DFT results

r2SCAN+SOC run on Pd2AuAg in C2/m, at 10 GPa finished: Fermi-level density of states = 0.502 states/eV per atom, Fermi-surface average of vF = 5.622 10⁵ m/s
DFT (PBEsol) run on LaPt5 in P6/mmm finished: density of states within about 0.2 eV of the Fermi energy = 0.720 states/eV per atom
HSEsol run on Cd6Se5Te in R3 finished: calculated Eg^dir = 1.492 eV
SCAN run on ZrWN2 in P-6, under biaxial strain of -1% in the (0001) plane finished: density of states within about 0.4 eV of the Fermi energy = 0.154 states/eV per atom
r2SCAN+rVV10 run on Ni2PtPd in I4/mmm finished: density of states within about 0.2 eV of the Fermi energy = 1.168 states/eV per atom, Fermi-surface average of vF = 3.046 10⁵ m/s, spin polarisation near the Fermi level = -70.78 %, max. atomic spin moment ms = 0.929 μ_B
DFT (PBEsol) run on SbAlNP in P3m1 (remark: without LO-TO splitting) finished: highest phonon wavenumber at q = 0 (without LO–TO splitting) = 607 cm^-1
AM05 run on ordered Ge0.8Si0.2 in R-3m finished: calculated Eg^dir = 0.273 eV; vs measured: Ge0.8Si0.2 (hexagonal (lonsdaleite, 2H) random alloy, P63/mmc): band gap = 0.57 eV (nanostructure, 4 K, photoluminescence)
DFT (PBE) run on ordered Cd0.5Zn0.5S in P3m1, under biaxial strain of +2.4% in the (0001) plane finished: lattice parameter a = 4.098 Å, unit-cell parameter c = 6.509 Å, density = 4.244 g/cm3, mean nearest-neighbor separation = 2.428 Å, shortest Zn–X distance (X in the first shell) = 2.357 Å, longest Zn–X distance (X = first-shell neighbor) = 2.460 Å
GFN1-xTB (tight binding) run on rocksalt AgBr in Fm-3m, under biaxial strain of +1% in the (111) plane finished: strain energy = 0.433 meV per atom, ⟨σ∥⟩ (tension positive) = 0.274 GPa
rev-vdW-DF2 run on CoBr2 in C2/m finished: max. atomic spin moment ms = 2.246 μ_B; vs measured: CoBr2 (P-3m1): ordered moment = 2.8 μB (for Co, by neutron diffraction)
PET-OMat-S (machine-learned potential) run on In3Al4P3As4 in R3m, -0.8% uniaxial deformation along [0001] finished: strain energy = 0.541 meV per atom, uniaxial normal stress (compression negative) = -0.888 GPa
PET-OMAD-S (machine-learned potential) run on ordered GaTe0.5S0.5 in Fmmm, at p = 1.5 GPa finished: atomic volume = 23 Å³ per atom
PET-MAD-S 1.6 (machine-learned potential) run on LiInBiCl in P-6m2 finished: formation energy = -0.4 eV/atom
PET-MAD-S 1.6 (machine-learned potential) run on ordered ZrSi0.5Ge0.5 in Pmmm finished: atomic volume = 19 Å³ per atom
r2SCAN meta-GGA run on ordered In0.5Ga0.5P0.5As0.5 in P3m1, under biaxial strain of -2.4% in the (0001) plane finished: atomic volume = 23 Å³ per atom
AM05 run on CaCdAsBr in Pmm2, at p = 1 GPa finished: atomic volume = 33 Å³ per atom
DFT (PBEsol) run on YGaAlN3 in Imm2, at p = 4 GPa finished: atomic volume = 11 Å³ per atom
PBE+D3(BJ) run on InGaTe2, sheet (remark: doubtful) finished: electron affinity = 3.8 eV
MACE-MPA-0 (machine-learned potential) run on YPdSn in F-43m finished: G_Hill = 17.98 GPa, aggregate Young's modulus Y (VRH) = 49.42 GPa, C11 = 102.8 GPa, C12 = 47.02 GPa, C44 = 13.30 GPa, Poisson's ratio (Hill) = 0.374
DFT (PBEsol) run on Ta2Mo4CN5 in P3m1, (0001) biaxial strain, ε∥ = +2%, ε⊥ = 0 finished: density of states within about 0.4 eV of the Fermi energy = 0.417 states/eV per atom
r2SCAN meta-GGA run on NaPbMnF6 in P321 finished: magnetic moment = 0.4 μ_B/atom
DFT-LDA run on KYScTaO6 in P4mm (remark: doubtful) finished: mh* (harmonic average over directions) = 1.775 m_e
SevenNet-l3i5+D3(BJ) (machine-learned potential) run on Ba3HfTi2O9 in Amm2, +2.4% uniaxial deformation along [001] finished: atomic volume = 14 Å³ per atom
r2SCAN meta-GGA run on ordered Ga0.4Al0.6As in I-4m2, at p = 6 GPa finished: calculated band gap = 1.6 eV